crystal  symmetry  case  lab value  method  volume per atom [Å^3/atom]
trigonal Ge2Sb2Te5  P3m1, trigonal  -  -  r2SCAN+D4  31
tetragonal CsSn2I5  I4/mcm, tetragonal  -  -  r2SCAN+rVV10  41
monoclinic Hg2NbCl7  Cc, monoclinic  -  -  r²SCAN  28
rock-salt LiBr  Fm-3m  -  volume 20.81 Å³/atom (diffraction)  r²SCAN  21
tetragonal GaTh2N2  P4/nmm, tetragonal  -  -  r2SCAN+rVV10  18
hexagonal KCuP  P-6m2, hexagonal  -  -  r²SCAN  23
Nb3SeI7  P3m1  -  -  r2SCAN+D4  32
AgLuS2  P-3m1  -  -  r²SCAN  21
AlSiS3  P-31m  -  -  r2SCAN+rVV10  20
monoclinic VP2  C2/m, monoclinic  -  -  r2SCAN+rVV10  14
tetragonal Ti3SnH2  P4_2/mmc, tetragonal  -  -  r²SCAN  13
monoclinic IBrCl  P2_1/c, monoclinic  -  -  rev-vdW-DF2  34
hexagonal Na2AuSn3  P6_3/mmc, hexagonal  -  -  PBEsol  25
Pb2Bi2HgTe5  P-3m1  -  -  r²SCAN  36
cubic MnGa4  Im-3m, cubic  -  -  r²SCAN  17
hexagonal ThCoSn  P-62m, hexagonal  -  -  r²SCAN  21
cubic CsLi2AcF6  Fm-3m, cubic  -  -  r²SCAN  13
tetragonal Hg2BeSnS4  I-42m, tetragonal  -  -  r²SCAN  24
monoclinic ordered K2Hf0.5Ti0.5O3  Cm, monoclinic  -  -  r²SCAN  17
Mg11NiCu8Sn10  R3m  no spin  -  r²SCAN  20
monoclinic ordered In0.5Ga0.5S  P2_1/m, monoclinic  -  -  r2SCAN+rVV10  24
MgCr2O7  R-3  -  -  r2SCAN+rVV10  16
tetragonal Cs2Ti3O7  P-42_1m, tetragonal  -  -  r²SCAN  20
orthorhombic InO(OH)  Cmc2_1, orthorhombic  -  InO(OH) (Pmn21): volume 9.80 Å³/atom (diffraction)  r²SCAN  11
tetragonal CdGeN2  I-42d, tetragonal  -  -  HSE06  13
rhombohedral Li3OF  R-3m, rhombohedral  -  -  r²SCAN  9
InGeI4F2  P3  -  -  r2SCAN+rVV10  33
tetragonal AcRu2In2B  P4/mmm, tetragonal  -  -  PBEsol  19
Ca3B2N4  R-3  -  -  r²SCAN  14
orthorhombic Li2IrN  Immm, orthorhombic  -  -  r²SCAN  12
LaPtAs  F-43m  -  -  r2SCAN+D4  24
Mg2AlB6  P6/mmm  -  -  r²SCAN  9